Compound  Symmetry  Theory  Remark  Result  expt.
MgZnSe2  R-3m  GGA-PBEsol  doubtful: the gap is so narrow that the bands may be inverted  electron effective mass m* 0.22 m0  -
rocksalt TaC  Fm-3m  DFT-LDA  -  mean atomic volume 10.8 A^3/atom  volume 11.04 Å³/atom (diffraction)